Calculated properties

CaCdBe6S8 (P-42m) / r2SCAN meta-GGA / volume: 17.6 Å³ per atom
Pt2Sn3 (P6_3/mmc) / DFT (PBEsol) / volume: 21.4 Å³ per atom; vs experiment: volume = 21.08 Å³/atom (diffraction)
Y2TaNbO8 (C2), +2.4% biaxial strain in the (010) plane / DFT (PBEsol) / average in-plane stress (tensile positive): 7.796 GPa
Heusler LiPd2Si / DFT (PBEsol) / stiffness matrix element C44: 82.57 GPa / polycrystalline Poisson's ratio ν (Hill average): 0.365 / longitudinal sound velocity vl (polycrystalline): 5.227 km s⁻¹ / transverse sound velocity vt of the polycrystalline aggregate: 2.406 km s⁻¹ / elastic Debye temperature θD: 346.1 K; vs experiment: Debye temperature = 230 K (polycrystal, calorimetric, T³ term of the low-temperature heat capacity)
B2 ScPt (Pm-3m) / DFT (PBE) (remark: without LO-TO splitting) / top zone-centre optical mode: 157 cm-1
NbMoC2 (Pmm2), +1% biaxial strain in the (001) plane, other dimensions held / CHGNet 0.3.0 (machine-learned potential) / E(ε) − E(0): 3.335 meV/atom / average in-plane stress (tensile positive): 5.402 GPa
Mo2S3Se, sheet, -0.75% uniaxial strain along a shortest lattice vector / DFT (PBEsol) (remark: doubtful) / EA: 3.84 eV
In2AlPAs2 (P3m1) / B3LYP / calculated min. direct gap: 1.276 eV
cubic BaZrO3 (Pm-3m), -3% biaxial strain in the (001) plane / AM05 / volume: 14.1 Å³ per atom; vs experiment: unstrained BaZrO3 (Pm-3m): volume = 14.73 Å³/atom (diffraction)
CoSn2Si (Cmce) / DFT (PBE) / formation energy per atom: -0.04 eV/atom
MgSn5O6 (P4mm), +1.2% biaxial strain in the (001) plane / PBE+D3(BJ) / conduction-band effective mass: 0.34 m_e
ZrMo2O8 (C2/c), +3% biaxial strain in the (010) plane / DFT (PBE) / a-axis lattice constant: 11.78 Å / lattice constant b: 7.812 Å / lattice constant c: 7.783 Å / crystal density: 4.516 g/cm^3 / ⟨dNN⟩: 1.844 Å / minimum first-shell distance around O: 1.685 Å; vs experiment: ZrMo2O8 (C2/c): a = 11.433, b = 7.935, c = 7.46 Å (single crystal, single-crystal diffraction, on the paper's own axes); unstrained ZrMo2O8 (monoclinic, C2/c): density = 4.771 g/cm³ (powder, X-ray density, X-ray diffraction)